{"compound": "zinc-blende AlAs", "space_group": "F-43m", "method": "PBE", "atomic volume [A^3/atom]": 23.5, "observed": "volume 22.67 Å³/atom (diffraction)"}